First-principles data

Task: estimate the PBE result for M'-YTaO4 [P2/c].
Answer: V/N 13 Å³ per atom
When it is measured, the volume is 12.22 Å³/atom (diffraction).

Task: estimate the PBEsol result for Ba2SeSO6 [Pm].
Answer: electron effective mass m* 0.89 m₀

Task: estimate the HSE06 result for monoclinic LaYNb2O8 [P2].
Answer: computed electronic band gap 4.9 eV

Task: estimate the PBE0@PBE result for trigonal Ge3SSeTe [P3m1].
Answer: computed Eg^dir 1.058 eV

Task: estimate the r2SCAN result for tetragonal SrAgNiAs2 [I-4m2].
Answer: DOS near EF (about ±0.2 eV) 0.346 states/eV per atom

Task: estimate the PBE result for the (100) surface of Pd3Fe [Pmmn] (4.4 Å film).
Answer: net spin moment 1.1 μ_B/atom

Q: What does PBEsol give for trigonal W3TiSi2C6 [P31m] (remark: doubtful: the cell and its end members may not have kept one structure)?
A: The alloy formation enthalpy from the P3m1 parent compounds WSiC2 and WTiC2 is 234.7 meV per atom.

Task: estimate the PBE result for trigonal In2PAs [P3m1].
Answer: cell parameter a 4.285 angstrom, c-axis length 7.045 angstrom, theoretical density 4.973 g cm⁻³, avg. NN distance rNN 2.610 angstrom and minimum nearest-neighbour distance 2.591 angstrom

Q: What does LDA give for the (11-20) surface of MgCdZn2O4 [P3m1] (5.0 Å film)?
A: The E_vac − E_CBM is 4.2 eV.

Task: estimate the PET-OMAD-S+D3(BJ) (machine-learned potential) result for Sb2SeTe2 [R3m].
Answer: V/N 28 Å³ per atom
As measured, Sb2SeTe2 (R-3m) has a volume of 30.32 Å³/atom (302 K, diffraction).

Q: What does PBEsol give for the (110) surface of Li2PtGa [F-43m] (8.5 Å film)?
A: The workfunction is 3.9 eV.

Task: estimate the r2SCAN+D3(BJ) result for a nanosheet of monoclinic ZrSnS4 [P2/m] (1 layer).
Answer: ionization potential (IP) 6.9 eV

Q: What does r2SCAN+rVV10 give for neutral H in an interstitial position (H_i) in tetragonal NaFeAs [P4/nmm] (24-atom cell)?
A: The DOS near EF (about ±0.4 eV) is 0.473 states/eV per atom.

Task: estimate the PBE result for the trigonal Ga2AlSb3 (11-20) surface [P3m1] (8.8 Å film).
Answer: ionization potential (IP) 4.6 eV

Q: What does PBE+D3(BJ) give for a nanosheet of orthorhombic WMoSe4 [Pmma] (1 layer)?
A: The E_vac − E_CBM is 3.7 eV.

Q: What does PBEsol give for a nanosheet of Tl2O?
A: The ionization potential (IP) is 4.9 eV.